First-principles data

According to r²SCAN, orthorhombic Mn2Pd3S6 [Pmma] has a bulk elastic modulus of 46 GPa.

According to r²SCAN, hexagonal SmTc3B2 [P6/mmm] has a bulk elastic modulus of 203 GPa.

According to r²SCAN, tetragonal Ti8AlC4 [I4/m] has a bulk elastic modulus of 154 GPa.

At the r2SCAN+U level, monoclinic Ti2RuO6 [P21/c] shows a bulk elastic modulus of 242 GPa.

According to r2SCAN+rVV10, triclinic KP3I4 [P-1] has a bulk elastic modulus of 12 GPa.

At the r²SCAN level, rhombohedral Ag3CdFe3F14 [R-3m] shows a bulk elastic modulus of 62 GPa.

According to r²SCAN, tetragonal NbV3Cr4Al4 [P4mm] has a bulk elastic modulus of 121 GPa.

According to r2SCAN+rVV10, MgIr2Si4O12 [P-1] has a bulk elastic modulus of 79 GPa.

At the r2SCAN+U level, orthorhombic Ga2VO4 [Imma] shows a bulk elastic modulus of 200 GPa.

According to r2SCAN+D4, orthorhombic ZrAsSe [Immm] has a bulk elastic modulus of 102 GPa.

At the r2SCAN+rVV10 level, orthorhombic Pb2SnGeTe4 [Imma] shows a bulk elastic modulus of 47 GPa.

Experiment gives Fe4O5 (Cmcm) a bulk modulus of 190 GPa (single-crystal and powder X-ray diffraction in neon). At the r2SCAN+U level, orthorhombic Fe4O5 [Cmcm] shows a bulk elastic modulus of 189 GPa.

At the r²SCAN level, TiCrB4 [R-3m] shows a bulk elastic modulus of 248 GPa.

According to r²SCAN, orthorhombic Mn3Fe13 [Amm2] has a bulk elastic modulus of 133 GPa.

According to r²SCAN, Li4NiCu22 [F-43m] has a bulk elastic modulus of 130 GPa.

At the r²SCAN level, tetragonal Co2B [I4/mcm] shows a bulk elastic modulus of 281 GPa.